Compound  Symmetry  Case  Functional  Remark  Result  experiment
Al2AsGa2N2P  Amm2, No. 38  Amm2 order with 67% unlike pairs  TPSS  -  theoretical band gap 0.0 eV  -
AgAu2Sn  R3m, No. 160  -  HSE12+SOC  -  density of states within about 0.2 eV of the Fermi level 0.245 states/eV per atom  -
LaNiAs2  P4/nmm  +2% biaxial strain in the (001) plane  rev-vdW-DF2  -  density of states within about 0.2 eV of the Fermi level 0.703 states/eV per atom  -
HfWV2C4  C2/m  -  PET-OMat-S (machine-learned potential)  -  bulk modulus 262 GPa  -
CrB-type niobium monoboride  -  -2% uniaxial strain along [100]  DFT-PBEsol  -  volume 11 Å³ per atom  unstrained NbB (Cmcm): volume 11.39 Å³/atom (diffraction)
C2GeO4  C2/c, No. 15  -  B1WC  -  theoretical band gap 3.9 eV  -
Mo8NbW2  C2/m, No. 12  -1.6% biaxial strain in the (010) plane  SevenNet-0 (machine-learned potential)  -  volume 16 Å³ per atom  -
Ta3Nb5N8  P-6m2  P-6m2 order with 6% unlike pairs  MACE-MPA-0 (machine-learned potential)  -  volume 11 Å³ per atom  -
Mg2Pt9Ru  P4/mmm, No. 123  -  hybrid DFT (HSE06)  -  density of states within about 0.4 eV of the Fermi level 0.621 states/eV per atom; shear modulus (Hill average) 91.57 GPa; Young's modulus (Hill average) 242.7 GPa; elastic constant C11 331.3 GPa; elastic constant C12 185.7 GPa; elastic constant C13 181.2 GPa  -
Nb11Ti  Cmmm, No. 65  -1% uniaxial strain along [100]  hybrid DFT (HSE06)  -  density of states within about 0.4 eV of the Fermi level 1.173 states/eV per atom  -
Fe3HfNiPt  Pmm2, No. 25  at 2.5 GPa  DFT-PBEsol  -  net moment 1.2 μB per atom  -
Cd4CsO2Rb3Te4  P1, No. 1  -  GW (G0W0 from r²SCAN)  -  theoretical band gap 2.6 eV  -
O8Sr2W3  C2/m, No. 12  -3.6% biaxial strain in the (010) plane  vdW-DF-cx  -  theoretical band gap 0.0 eV  -
C3MoSiTi  P3m1, No. 156  -  PET-OMat-S (machine-learned potential)  doubtful: the cell is unstable against strain in DFT  elastic constant C44 29.58 GPa; Poisson's ratio (Hill average) 0.360  -
Co3CuNbTa  R3m, No. 160  -  MACE-MPA-0 (machine-learned potential)  -  elastic constant C44 63.40 GPa; Poisson's ratio (Hill average) 0.347; longitudinal speed of sound in a polycrystal 5.494 km/s; transverse speed of sound in a polycrystal 2.656 km/s; elastic Debye temperature 379.1 K  -
CuTe3TiTl  P2_1/m, No. 11  -  DFT (r2SCAN)  -  volume 28 Å³ per atom  -
Ba2LaO6Ru  R-3, No. 148  +1.6% uniaxial strain along [1-100]  DFT-PBEsol  -  net moment 0.3 μB per atom  -
AlHg2LiSe4  I-4, No. 82  -  HSE12+SOC  without LO-TO splitting  top optical phonon 368 cm⁻¹  -
Cd4PbS3Te2  Cm, No. 8  -  MACE-MPA-0 (machine-learned potential)  without LO-TO splitting  top optical phonon 247 cm⁻¹  -
Se5Sn3Te  R3, No. 146  -  HSE06+D3(BJ)  -  theoretical smallest direct gap 1.153 eV  -
B2NbZr  Amm2, No. 38  -  DFT (r2SCAN)  -  theoretical band gap 0.0 eV  -
Br2IPb  C2/m, No. 12  -  r²SCAN+D3(BJ)  doubtful  hole mass (harmonic mean over directions) 0.710 m_e  -
Pd8Ag  I4/mmm  -  DFT-PBEsol  -  lowest optical phonon at the zone centre (negative if imaginary) -47.42 cm⁻¹  -
Ba3Cu  Cmmm  on the lattice of Ba3Ni  hybrid DFT (HSE06)  -  density of states within about 0.2 eV of the Fermi level 1.092 states/eV per atom; mean Fermi velocity 2.602 10⁵ m/s  -
CuRuZn2  P4/mmm, No. 123  -  PET-OMAD-S (machine-learned potential)  -  elastic constant C44 120.7 GPa; Poisson's ratio (Hill average) 0.304; longitudinal speed of sound in a polycrystal 5.282 km/s; transverse speed of sound in a polycrystal 2.804 km/s; elastic Debye temperature 399.9 K  -
MgMnAu2  Fm-3m  -  DFT (r2SCAN)  -  volume 17 Å³ per atom  -
Co3NiPt  R3m, No. 160  -  DFT-PBEsol  -  net moment 1.2 μB per atom  -
La8Ga6AlTl  Fmm2  -  TM  doubtful: it includes the strain energy of another functional's geometry  energy of formation -0.6 eV per atom  -
Al5Hf3  Pmmm, No. 47  -  hybrid DFT (HSE06)  -  theoretical band gap 0.0 eV  -
Ba2OsP2  I4/mmm, No. 139  at 4 GPa  DFT-PBEsol  -  volume 27 Å³ per atom  -
AgAu5Hf4Pd2  I4mm, No. 107  I4mm order with 10% unlike pairs  hybrid DFT (HSE06)  doubtful: it includes the strain energy of another functional's geometry  energy of formation -0.7 eV per atom  -
C7H11NO4  P2_1, No. 4  at 2 GPa  vdW-DF3-opt1  -  hole mass (harmonic mean over directions) 2.627 m_e  -